{"compound": "palladium diarsenide (PdAs2)", "space_group": "C2/c", "method": "r²SCAN+rVV10", "total (electronic + ionic) dielectric constant": 25.3}
{"compound": "CsPtTlP2", "space_group": "Cmcm", "method": "r²SCAN+rVV10", "volumetric mass density [g/cm³]": 7.07, "decomposition energy (negative if stable) [meV atom⁻¹]": 158, "cohesive energy per atom [eV atom⁻¹]": 3.70}
{"compound": "Ba3GeO", "space_group": "Pm-3m", "method": "r²SCAN+rVV10", "ΔHf [eV atom⁻¹]": -1.53}
{"compound": "LiCaCd", "space_group": "Cmcm", "method": "r2SCAN", "hyperbolic bandwidth [eV]": 0.00, "chroma √(a*² + b*²)": 4, "lightness L*": 91, "CIELAB a*": -1, "yellowness (b*)": 4, "lowest plasma energy Ep over electric-field directions [eV]": 3.99}
{"compound": "La2CBr2", "space_group": "P-3m1", "method": "r²SCAN+rVV10", "ΔHf [eV atom⁻¹]": -1.39}
{"compound": "BaIr", "space_group": "P6_3/mmc", "method": "PBEsol", "average volume per atom [A^3/atom]": 29.1}
{"compound": "antiferroelectric sodium cyanide", "method": "HSE06", "ΔHf [eV atom⁻¹]": -0.19, "observed": "NaCN (cubic, Fm-3m): formation enthalpy -90 kJ/mol (298 K)"}
{"compound": "BaPd3Zn2", "space_group": "P6/mmm", "method": "r2SCAN", "average volume per atom [A^3/atom]": 19.0}
{"compound": "KZn4Sb3O12", "space_group": "R3", "method": "G0W0@r²SCAN (with r²SCAN's spin-orbit coupling added)", "theoretical minimum direct band gap (G0W0+SOC) [eV]": 4.49, "theoretical G₀W₀+SOC gap difference Eg(direct) − Eg(fundamental) [eV]": 0.21}
{"compound": "caesium aluminium hydride (CsAlH4)", "space_group": "I4_1/amd", "method": "HSE06", "theoretical band gap [eV]": 5.32}
{"compound": "(H3O)PbI3", "space_group": "R-3", "method": "r2SCAN", "theoretical band gap [eV]": 3.27}
{"compound": "Hg6TlIn4", "space_group": "P4/mmm", "method": "r2SCAN", "net spin moment [μ_B/atom]": 0.00}
{"compound": "LiCaP", "space_group": "Pnma", "method": "HSE06+D3", "theoretical minimum direct band gap [eV]": 1.82, "volumetric mass density [g/cm³]": 2.46, "decomposition energy (negative if stable) [meV atom⁻¹]": -118}
{"compound": "KNaAgBi", "space_group": "P4/nmm", "method": "HSE06", "theoretical band gap [eV]": 0.00}
{"compound": "KSrNi2N2", "space_group": "Pmmm", "method": "r²SCAN+rVV10", "ΔHf [eV atom⁻¹]": -0.38}
{"compound": "URuGa2", "space_group": "Cmcm", "method": "r2SCAN", "average volume per atom [A^3/atom]": 18.0}
{"compound": "Li4AgB2", "space_group": "P-3m1", "method": "r²SCAN+rVV10", "net spin moment [μ_B/atom]": 0.00}
{"compound": "Au2HgP2", "space_group": "Cmcm", "method": "r²SCAN+rVV10", "volumetric mass density [g/cm³]": 10.57, "decomposition energy (negative if stable) [meV atom⁻¹]": -72, "cohesive energy per atom [eV atom⁻¹]": 3.26, "DOS at the Fermi level [per eV per atom]": 0.01}
{"compound": "TiRh7", "space_group": "Fm-3m", "method": "PBEsol", "ΔHf [eV atom⁻¹]": -0.34}
{"compound": "CuTe2I", "space_group": "P2_1/c", "method": "r²SCAN+rVV10", "DOS effective mass of electrons mde [m_0]": 1.47, "effective electron mass mn* in the direction of lowest mass [m_0]": 0.72, "m*e along the heaviest axis [m_0]": 3.52, "energy separation to the next conduction band at the CBM [eV]": 0.55, "hole DOS mass [m_0]": 5.30, "smallest principal effective mass of holes [m_0]": 1.09}
{"compound": "LiAgI2", "space_group": "P4/mmm", "method": "HSE06", "theoretical minimum direct band gap [eV]": 3.20}
{"compound": "Li4Al4Si3", "space_group": "Immm", "method": "PBEsol", "net spin moment [μ_B/atom]": 0.00}
{"compound": "α-Hg2MoO4", "space_group": "C2/c", "method": "r²SCAN+rVV10", "electron band mass [m_0]": 0.48}
{"compound": "CuInCl2", "space_group": "I-4m2", "method": "r2SCAN", "optical permittivity ε_opt": 5.96, "frequency of the lowest-lying optic mode at the zone centre [cm^-1]": 8, "highest Γ-point phonon frequency including LO–TO splitting [cm^-1]": 227, "mean polar phonon frequency [cm^-1]": 8}
{"compound": "CaVO3Cl", "space_group": "Pnma", "method": "r2SCAN", "ΔHf [eV atom⁻¹]": -2.79}
{"compound": "Nd6Ti8O25", "space_group": "C2/c", "method": "r2SCAN", "volumetric mass density [g/cm³]": 5.56, "decomposition energy (negative if stable) [meV atom⁻¹]": 30, "DOS at the Fermi level [per eV per atom]": 0.00}
{"compound": "TiIrGa", "space_group": "Pnma", "method": "PBE, from the Fermi surface", "average unscreened plasma frequency [eV]": 2.89}
{"compound": "CuAlSn2P4", "space_group": "I-4", "method": "r2SCAN", "ΔHf [eV atom⁻¹]": -0.28}
{"compound": "β-sodium disulphide", "space_group": "P6_3/mmc", "method": "r2SCAN", "ΔHf [eV atom⁻¹]": -1.01, "observed": "formation enthalpy -398 kJ/mol (powder, 298.15 K, experimental value quoted from the National Bureau of Standards tables)"}
{"compound": "LuGaSeS", "space_group": "R3m", "method": "r²SCAN with independent particles and HSE06's gap, where absorption reaches 1 per μm", "remark": "by direct transitions alone, 1.42 eV above the indirect gap", "threshold energy hν for an absorption coefficient of 1 per micron [eV]": 2.83}
{"compound": "LiNi2Ga3", "space_group": "Immm", "method": "r2SCAN", "theoretical band gap [eV]": 0.00}
{"compound": "CaTaN2", "space_group": "R-3m", "method": "r²SCAN+rVV10", "ratio of the two largest principal plasma energies (smaller/larger)": 1}